Simulation summary

[DFT-PBEsol] AlGaCo2Mn2Ti2 (P-4m2, no. 115): shear modulus (Hill average) = 102.0 GPa, Young's modulus (Hill average) = 261.2 GPa, elastic constant C11 = 343.5 GPa, elastic constant C12 = 105.6 GPa, elastic constant C13 = 144.5 GPa, elastic constant C33 = 306.2 GPa
[optB88-vdW] CoAg4 (Ibam, no. 72), ε_[100] = -0.75%, uniaxial: net magnetic moment = 0.31 μB/atom
[r2SCAN+rVV10] Pb2Li2STeF2 (P4mm): hole mass (harmonic mean over directions) = 0.480 m_e, median energy of the optical transitions = 5.001 eV
[DFT-HSE06] Ni2SrO3 (Cmmm, no. 65) (remark: doubtful): net magnetic moment = 0.00 μB/atom
[r2SCAN+D3(BJ)] anti-CdCl2-type Cs2O (R-3m) (remark: without LO-TO splitting): highest zone-center phonon frequency = 280 cm-1
[DFT-r2SCAN] Cr3Nb3Ge2 (R32, no. 155), same cell size and shape as V3Cr3Ge2: mean distance to the nearest neighbour = 2.370 Å, mean distance from the Nb site to its 14 nearest neighbours = 2.697 Å
[DFT-r2SCAN] BiAlKH (P3m1, no. 156): formation energy = -0.36 eV/atom
[r2SCAN+rVV10] C6H8Cl2N2Pd (P2/c), +1% biaxial strain in the (010) plane: longest distance from N to its first shell of neighbours = 1.028 Å
[PET-OMat-S (machine-learned potential)] Zr4RuSi4 (C2/m): bulk modulus = 151 GPa
[DFT-PBEsol] Au2Rh6Ta (Immm, no. 71): formation energy = -0.16 eV/atom
[SevenNet-0 (machine-learned potential)] BiAgCs2Cl6 double perovskite (Fm-3m, no. 225), -0.75% (001) biaxial strain: volume = 32.8 Å³/atom; vs measured: unstrained BiAgCs2Cl6 (Fm-3m): volume 31.43 Å³/atom (293 K, diffraction)
[HSEsol] NbHf2TiO8 (C222, no. 21): largest spin moment on one atom = 0.733 μB
[DFT-r2SCAN] Pd5Pt (C2/m, no. 12): lattice constant a = 4.794 Å, lattice constant b = 8.312 Å, lattice constant c = 4.789 Å, density = 13.40 g/cm³, mean distance to the nearest neighbour = 2.759 Å, β of the conventional cell = 109.3 °
[DFT-PBEsol] NiCo4Pt (P3m1, no. 156): formation energy = 0.05 eV/atom
[SevenNet-0 (machine-learned potential)] ZnHg4Se2Te3 (R3m, no. 160), shear strain of +4.5% between the [0001] and [1-100] directions: energy relative to the unstrained cell = 1.702 meV/atom, shear stress = 0.365 GPa
[DFT-PBEsol] Ta6C (P-31m, no. 162): density = 15.92 g/cm³, mean distance to the nearest neighbour = 2.147 Å, lattice constant a = 5.120 Å, lattice constant c = 5.044 Å, mean distance from the Ta site to its first shell of neighbours = 2.147 Å
[DFT-r2SCAN] CuNiLaNaAs2 (P-6m2, no. 187), -0.8% (0001) biaxial strain: strain normal to the (0001) plane = 0.676 %
[DFT-PBEsol] MnCu2Cl4 (I-4, no. 82): volume = 21.3 Å³/atom
[DFT-PBEsol] NbTiHfCo6Si6 (Fmm2, no. 42): volume = 12.6 Å³/atom
[DFT-PBEsol] Ta2SrO6 (P4/mmm, no. 123): formation energy = -3.10 eV/atom
[DFT (LDA)] Ni2PdAl (P4/mmm): density of states within about 0.2 eV of the Fermi level = 1.106 states/eV per atom, mean Fermi velocity = 2.423 10⁵ m/s, largest spin moment on one atom = 0.000 μB
[HSE06+D3(BJ)] Zr3HfSTe7 (P3m1, no. 156), at p = 3 GPa: calculated band gap = 0.00 eV
[DD-RSH-CAM] Mg2LaTaO6 (R-3), at 2.5 GPa: onset of strong absorption (10 per μm) = 7.227 eV, reflectance at 589 nm = 9.260 %, refractive index at 589 nm = 1.875, extinction coefficient at 589 nm = 0.000, refractive index at 193 nm = 2.287, extinction coefficient at 193 nm = 0.000
[sX-LDA] SbH3 (Ama2, no. 40) (remark: doubtful: it relaxed to a cell whose proportions differ from the given one's by over 8%): volume = 15.9 Å³/atom
[r2SCAN-L] CoPd5 (Cmmm) (remark: doubtful: the cells may be in different spin or electronic states, so their differences needn't come from the stated change): net magnetic moment = 0.60 μB/atom
[HSE06+D3] C10H6Cl2N2S2 (P-1, no. 2) (remark: doubtful): hole mass (harmonic mean over directions) = 7.107 m_e
[DFT (LDA)] WCs2Cl4I2 (I4/mmm, no. 139): volume = 30.0 Å³/atom
[LAK] Bi2InAu2 (P63/mmc, no. 194): density of states within about 0.2 eV of the Fermi level = 0.342 states/eV per atom
[DFT-r2SCAN] La2OSeF2 (R-3m, no. 166), at p = 16 GPa: lattice constant a = 4.001 Å, lattice constant c = 42.35 Å, density = 6.972 g/cm³, mean distance to the nearest neighbour = 2.444 Å, shortest distance from F to its first shell of neighbours = 2.323 Å, longest distance from F to its first shell of neighbours = 2.644 Å; vs measured: La2OSeF2 (R-3m) at ambient pressure: a = 4.181, c = 44.782 Å (single crystal, single-crystal X-ray diffraction)
[MS1] CoTiGe (P-62m, no. 189), at p = 2.5 GPa: calculated band gap = 0.00 eV
[HISS] AlHf2O (P63/mmc, no. 194): volume = 15.3 Å³/atom
[DFT-r2SCAN] Ga4In3P5As2 (R3m), +1.5% biaxial strain in the (0001) plane: calculated band gap = 0.53 eV